* CuO2 in Fd-3m, no. 227: WC (remark: doubtful: the run may have ended in a false, metastable or unconverged electronic or spin state) net magnetic moment 0.00 μB/atom
* Fe2Ni in P-3m1: DFT-PBEsol net magnetic moment 1.88 μB/atom
* IrRhCo2 in Cm, no. 8, +2% uniaxial deformation along [010], cell otherwise fixed: TPSS net magnetic moment 0.77 μB/atom
* MnCoGa2 in P4/mmm: DFT-PBE net magnetic moment 0.57 μB/atom; vs observed: MnCoGa2 (Fm-3m): saturation moment per atom 0.335 μB (5 K, magnetometry)
* FeF2 in P42/mnm, no. 136, ε_[110] = -1%, uniaxial: DFT-PBEsol (remark: not the ground state) net magnetic moment 1.33 μB/atom; vs observed: FeF2 (amorphous): saturation moment per atom 1.3 μB (film, approximate; saturated at high field, below 21 K, magnetization)
* Ni2P2S3Se3 in R3, no. 146: DFT (r2SCAN) net magnetic moment 0.00 μB/atom
* KCoF3 in P4/mmm, no. 123, ε_[100] = -3%, uniaxial: HSEsol net magnetic moment 0.00 μB/atom
* CoZn2Ta2O8 in C2/c, no. 15: DFT (r2SCAN) net magnetic moment 0.23 μB/atom
* BeCr3Al9 in P63/mmc, no. 194: DFT-PBE net magnetic moment 0.00 μB/atom
* AgFeH4 in Cmmm, no. 65: r2SCAN+rVV10 net magnetic moment 0.36 μB/atom
* HgMnSe2 in R3m, no. 160: WC net magnetic moment 1.25 μB/atom
* Eu3Ir4Sn4 in I-43m: PBE+U net magnetic moment 1.93 μB/atom
* Li2FeO3 in Cmc21, +2% biaxial strain in the (100) plane: DFT (r2SCAN) net magnetic moment 0.00 μB/atom
* MnNbAs2 in P-3m1, no. 164: DFT-PBE net magnetic moment 0.75 μB/atom
* CuMnAlF6 in P-31c, no. 163: DFT (r2SCAN) net magnetic moment 0.56 μB/atom
* NiO, ultrathin sheet: DFT (LDA) net magnetic moment 0.46 μB/atom
* hexagonal perovskite RbNiCl3, ε_[0001] = +2%, uniaxial: LAK net magnetic moment 0.40 μB/atom
* SrMn2BiO6 in I4mm, spins ferromagnetic: DFT (r2SCAN) net magnetic moment 0.70 μB/atom
* Co8GeN in P-42m, no. 111: PBE+D2 net magnetic moment 0.87 μB/atom
* L12 FePd3 in Pm-3m, no. 221, +2.4% (110) biaxial strain: DFT-PBEsol net magnetic moment 1.08 μB/atom; vs observed: unstrained FePd3 (Cu3Au type, Pm-3m): saturation moment per atom 1 μB (approximate value)
* Co2PdMn in P21/m: DFT (r2SCAN) net magnetic moment 1.77 μB/atom
* V3Mn3Sn2 in P-6m2, no. 187, -0.8% (0001) biaxial strain: SCAN net magnetic moment 0.59 μB/atom
* Ni3SiO5 in P4/nmm, no. 129: DFT (r2SCAN) net magnetic moment 0.00 μB/atom
* BiMn2CoO6 in Cmc21, no. 36: PBE+U net magnetic moment 0.40 μB/atom